Simulation summary

ordered Sn₁.₅Si₁.₅C in P3m1 by LDA => density of states within about 0.2 eV of the Fermi level 0.376 states/eV per atom
Cu4BiAs3S4 in Pm, -0.8% biaxial strain in the (001) plane by PBEsol => energy relative to the unstrained cell 1.034 meV/atom, mean in-plane stress, positive in tension -0.913 GPa
ordered Ba₀.₅Sr₀.₅HfO₃ in Fm3̄m by PBE (remark: without LO-TO splitting) => highest zone-center phonon 819 cm⁻¹
Ge1 Hf2 O6 in C222, under biaxial strain of +1% in the (100) plane by r2SCAN => electron effective mass 0.64 electron masses
Pb2 S6 Sn1 Ti1 in Pmm2 by r²SCAN+rVV10 (remark: doubtful: it includes the strain energy of another functional's geometry) => formation energy -0.8 eV per atom
ordered InP₀.₇₅As₀.₂₅ in R3̄m by MACE-MPA-0 (machine-learned potential) => elastic constant C44 38.33 GPa, Poisson's ratio (Hill average) 0.309, longitudinal speed of sound in a polycrystal 4.434 km/s, transverse speed of sound in a polycrystal 2.331 km/s, elastic Debye temperature 278.4 K
ZB InP, under biaxial strain of +1% in the (001) plane by rev-vdW-DF2 => volume 26 Å³ per atom; vs expt.: unstrained InP (F-43m): volume 25.27 Å³/atom (diffraction)
ordered Hf₀.₅Zr₀.₅Sn₀.₅Si₀.₅O₄ in Pmmm, +2.25% shear, axes [010] and [100] by PBEsol => energy relative to the unstrained cell 2.470 meV/atom, shear stress 3.078 GPa
Ba1 Ca1 I1 P1 in Pmm2 by PBEsol+D3(BJ) => electron effective mass 0.35 electron masses
Ag2 In1 O4 Sc1 in P3̄m1, under biaxial strain of -1% in the (0001) plane by PBEsol => energy relative to the unstrained cell 2.196 meV/atom, mean in-plane stress, positive in tension -2.228 GPa
ordered CrHf₀.₅Zr₀.₅N₂ in Cmmm, ε_biax = -4.5% in the (001) plane, all other strains zero by PBE => magnetic moment 0.7 μB per atom
Pb3 S2 Se1 in P3m1 by PBE => density 5.786 g/cm³, mean distance to the nearest neighbour 2.815 Å, lattice constant a 4.241 Å, lattice constant c 14.09 Å, mean distance from the Pb site to its 4 nearest neighbours 2.939 Å
TaW2HfSe8 in P-6m2 by rSCAN (remark: doubtful: it includes the strain energy of another functional's geometry) => formation energy -0.8 eV per atom
ordered Sn₀.₅Ge₀.₅Te in R3̄m, +4.5% shear, axes [11̄00] and [0001] by PBE => energy relative to the unstrained cell 9.776 meV/atom, shear stress 2.316 GPa
As1 Cr1 S4, 2D sheet, biaxial strain ε∥ = +1.5% by PBEsol (remark: not the ground state) => largest spin moment on one atom 2.491 μB, energy relative to the unstrained cell 2.997 meV/atom, mean in-plane stress, positive in tension 1.083 N/m
Sc2AlN3 in I4/mmm, +2.4% biaxial strain in the (110) plane by PBE => lowest optical phonon at the zone centre (negative if imaginary) -155.5 cm⁻¹